Computed values

Formula & Space group & Case & Theory & V/N [Å3/atom] & measured \\
\hline
Zn$_3$(AsO$_4$)$_2$ (zinc arsenate) & P2$_1$/c, monoclinic & - & HSE06 & 13.5 & volume 13.25 Å³/atom (diffraction) \\
calcite-type zinc carbonate & - & - & HSE06 & 9.5 & volume 9.39 Å³/atom (diffraction) \\
Mg$_7$NiO$_8$ & P4/mmm, tetragonal & - & r2SCAN & 9.3 & - \\
PrZn11 & I41/amd & - & r2SCAN & 15.6 & - \\
ZrSiS & P4/nmm & - & r²SCAN+rVV10 & 17.0 & volume 16.95 Å³/atom (diffraction) \\
Hf$_2$Si$_4$Ti$_3$ & P2$_1$/c, monoclinic & - & r2SCAN & 15.9 & - \\
CrNi$_{27}$Si$_{26}$ & Pm$\bar{3}$m, cubic & spin-unpolarized & r2SCAN & 11.0 & - \\
Ca$_3$O$_7$V$_2$ & Cmc2$_1$, orthorhombic & - & r2SCAN & 11.5 & - \\
La$_{15}$Mo$_8$O$_{48}$Sb & Cm, monoclinic & - & HSEsol & 15.6 & - \\
SrZnSnSe4 & Ama2 & - & r²SCAN+rVV10 & 28.0 & - \\
O$_6$TaTbTi & Pna2$_1$, orthorhombic & - & HSE06 & 11.7 & - \\
Cu$_8$S$_8$Se$_4$Sn$_3$W & Cm, monoclinic & - & r2SCAN & 20.7 & - \\